Simulation summary

Formula; Symmetry; Theory; Cell volume per atom [Å^3/atom]; measured
C20H13ClO3; P-1, No. 2; r2SCAN+rVV10; 10.1; -
Ta2V11; R-3m, No. 166; r2SCAN meta-GGA; 14.5; -
LiRuF4; P2_1/c, No. 14; r2SCAN meta-GGA; 11.1; -
PrBr2; R3m, No. 160; r2SCAN+rVV10; 32.3; -
YCoPdGe2; I-4m2, No. 119; r2SCAN meta-GGA; 17.2; -
TeSeO4; Pmmn; r2SCAN+rVV10; 15.5; TeSeO4 (P1): volume = 15.14 Å³/atom (diffraction)
La4Bi2SbP; P2/m; r2SCAN+rVV10; 33.7; -
Zr2Cu4As5; I4/mmm, No. 139; r2SCAN meta-GGA; 16.4; -
La5Pt2; C2/c; r2SCAN meta-GGA; 31.6; -
NaBa3Tc2O9; P-3m1, No. 164; r2SCAN meta-GGA; 13.8; -
Na2HgNiF6; P2_1/c, No. 14; r2SCAN+U; 12.9; -
La6RhIn2; P-62m; r2SCAN meta-GGA; 31.9; -